Fe-Co-Ni compound Fe3CoNi2 (C2/m, no. 12), (001)-plane biaxial strain: +3%, cell clamped out of plane / EAM (force field) / strain energy per atom: 18.58 meV per atom / average of the two in-plane principal stresses (tension taken as positive): 8.163 GPa
β-AuSe (C2/m), started as C2/m (form 1) / PBE+D3(BJ) / atomic volume: 22 Å³/atom; vs experimental value: volume = 23.02 Å³/atom (diffraction)
ordered Cd0.5Hg0.5S (R3m, no. 160), (0001)-plane biaxial strain: +2.4%, cell clamped out of plane / Stillinger-Weber (force field) / strain energy per atom: 13.41 meV per atom / average of the two in-plane principal stresses (tension taken as positive): 3.419 GPa
P-gold(I) bromide, -1% uniaxial deformation along [100] / LDA / atomic volume: 25 Å³/atom; vs experimental value: unstrained AuBr (P42/ncm): volume = 28.02 Å³/atom (diffraction)
ordered In0.25Ga0.5Al0.25P (Cm, no. 8) / PET-MAD-S 1.6 (machine-learned potential) / atomic volume: 22 Å³/atom
BaHfNCl (R3m) / PW91 (remark: doubtful: it includes the strain energy of another functional's geometry) / formation enthalpy: -1.3 eV per atom
HfNi6Ge3Si3 (P-6m2), -2.25% biaxial strain in the (0001) plane / PBEsol / lattice parameter a: 4.854 Å / cell parameter along the c axis: 7.760 Å / ρ: 8.732 g cm⁻³ / ⟨dNN⟩: 2.411 Å / d_min(Si–first shell): 2.370 Å / distance from Si to its farthest first-shell neighbor: 2.656 Å
B2 TaRu (Pm-3m) / PBE / density of states N(E) averaged over approximately EF ± 0.2 eV: 1.558 states/eV per atom / Fermi velocity averaged over the Fermi surface: 3.336 10⁵ m/s